Calculated properties

delafossite AgInO2 in R-3m, +4.5% biaxial strain in the (0001) plane / HSE06@PBE / computed smallest direct gap 2.492 eV; vs observed: unstrained AgInO2 (3-layer polytype, R-3m): smallest direct gap = 3.0 eV (powder, diffuse reflectance)
rock-salt SrS in Fm-3m, +1.5% shear strain between [001] and [110] / GW (G₀W₀@PBE) / computed smallest direct gap 4.365 eV; vs observed: unstrained SrS (NaCl type, Fm-3m): smallest direct gap = 4.83 eV (single crystal, 2 K, direct gap at X point)
VNa₃Se₄ in I4̄3m / r2SCAN / computed smallest direct gap 0.877 eV
ordered AlP₀.₅Sb₀.₅ in P4̄m2, +1.5% axial strain in the [001] direction / HSE06 / computed smallest direct gap 1.229 eV
ordered GeS₀.₅Te₀.₅ in R3m / GLLB-SC / computed smallest direct gap 1.011 eV
KH in Fm-3m / r²SCAN+D4 / computed smallest direct gap 3.887 eV
BeTe in F-43m, +0.75% biaxial strain in the (001) plane / HSE06@PBE / computed smallest direct gap 4.383 eV; vs observed: unstrained BeTe (F-43m): smallest direct gap = 4.2 eV
zinc-blende ZnS in F4̄3m, +2% axial strain in the [110] direction / HSE06@PBE / computed smallest direct gap 3.315 eV; vs observed: unstrained ZnS (β, F-43m): band gap = 3.54 eV (300 K)
hexagonal diamond silicon, [11̄00]–[112̄0] shear strain: +0.75% / GW (G₀W₀@PBE) / computed smallest direct gap 1.609 eV; vs observed: unstrained Si (phase not stated): smallest direct gap = 3.4 eV (4.2 K, at the Γ point)
LiC in Immm, +1.6% biaxial strain parallel to (001) / PBEsol / computed smallest direct gap 3.556 eV
Mg₂BaSb₂ in P3̄m1, +1.6% biaxial strain parallel to (0001) / HSE06@PBE / computed smallest direct gap 1.901 eV
ordered Mg₀.₅Hg₀.₅S in P4̄m2, +1% biaxial strain parallel to (001) / HSE06@PBE / computed smallest direct gap 2.122 eV